Simulation summary

We ran r2SCAN on Zr16Co2As17 in R-3m and found that its computed bandgap energy is 0.0 eV.
When intermetallic Zr2Co3Sn2 in Pn-3m, No. 224 is calculated with r2SCAN, the computed bandgap energy is 0.0 eV.
We ran r2SCAN on Ir3O7 (iridium oxide) in P-1, No. 2 and found that its computed bandgap energy is 0.0 eV.
We ran HSE06 on Ag3InF6 (silver indium fluoride) in P-31c, No. 163 and found that its computed bandgap energy is 2.7 eV.
We ran HSE06 on rhombohedral perovskite CuLaO3 and found that its computed bandgap energy is 1.8 eV.
When Ca3Al3TaSi2O14 in P321 is calculated with HSE06, the computed bandgap energy is 6.5 eV.
When TcBeZn6Hg10O18 in P1, No. 1 is calculated with HSEsol, the computed bandgap energy is 2.1 eV.
When BaGd7Sc8O15F in Cm is calculated with r2SCAN, the computed bandgap energy is 0.7 eV.
When C2H6ON2 in P21/c, No. 14 is calculated with HSE06, the computed bandgap energy is 6.7 eV.
When MgY2GeO6 in Pmc21, No. 26 is calculated with HSE06, the computed bandgap energy is 4.4 eV.
When LuYAl2O6 (lutetium yttrium aluminum oxide) in Ibca, No. 73 is calculated with HSE06, the computed bandgap energy is 6.2 eV.
Experimentally, ZnP2 (P41212) has a band gap of 2.18 eV (single crystal, 293 K). When ZnP2 in P41212 is calculated with DD-r2SCANH with spin-orbit coupling, the computed bandgap energy is 2.2 eV.
When InAl3Sb4 (indium aluminum antimonide) in Pmc21, No. 26 is calculated with HSE06, the computed bandgap energy is 1.3 eV.
We ran HSE06 on RbCa2Cl5 (rubidium calcium chloride) in C2/m, No. 12 and found that its computed bandgap energy is 6.9 eV.
We ran HSE06 on RbInO2 in Pbca and found that its computed bandgap energy is 3.4 eV.
When Mg6Ge9N16 in P1 is calculated with HSE06, the computed bandgap energy is 3.0 eV.
When LiH2AsO4 in C2, No. 5 is calculated with r2SCAN+D4, the computed bandgap energy is 4.8 eV.
We ran an optimally tuned hybrid with spin-orbit coupling on SbI3Br2Cl6 in P-1, No. 2 and found that its computed bandgap energy is 2.8 eV.
When Cr2SnF8 in P-1 is calculated with HSE06, the computed bandgap energy is 3.6 eV.
When Al4Sb3As in P63mc, No. 186 is calculated with HSE06, the computed bandgap energy is 1.5 eV.
When RaSn2Se5 (radium tin selenide) in Pbam, No. 55 is calculated with HSE06, the computed bandgap energy is 0.7 eV.
We ran rev-vdW-DF2 on BaCu in P63/mmc and found that its computed bandgap energy is 0.0 eV.
We ran DD-RSH-CAM with spin-orbit coupling on GeSeS in P21/c, No. 14 and found that its computed bandgap energy is 3.3 eV.
We ran HSE06 on orthorhombic TiY2O5 in Pnma, No. 62 and found that its computed bandgap energy is 5.2 eV.